Simulation summary

r²SCAN+rVV10 predicts that monoclinic CaBiO$_2$Br (P2$_1$/m) has a net magnetic moment of 0.00 μB per atom. r²SCAN gives hexagonal LuHg$_2$ (P6/mmm) a net magnetic moment of 0.00 μB per atom. HSE06 gives ThMgAsN (P4/nmm) a calculated least direct gap of 1.73 eV and a density of 7.16 g/cm³. PBEsol predicts that DyRhBi (F-43m) has a logarithmic mean energy of the phonons that couple of 11.2 meV, a London penetration depth without defects of 59 nm, a coherence length without defects of 260 nm, a spread of the superconducting gap over the Fermi surface of 14 % and a product of λ and the phonons' mean square energy of 89 meV². r²SCAN gives tetragonal TmTl$_3$ (P4/mmm) a volume of 28.0 Å³ per atom. Measurements on TmTl3 (Pm-3m) find a volume of 25.22 Å³/atom (diffraction). PBEsol, fully quasi-harmonic predicts that shandite-type Pd$_3$Tl$_2$S$_2$ has a mean linear thermal expansion at 300 K in the full quasi-harmonic approximation by PBEsol of 22.6 10⁻⁶/K. HSE06 gives Li4CoAl3O8 (R-3m) a calculated band gap of 4.77 eV. r²SCAN gives cubic K$_2$GeBr$_6$ (Fm-3m) a formation energy of -1.21 eV per atom.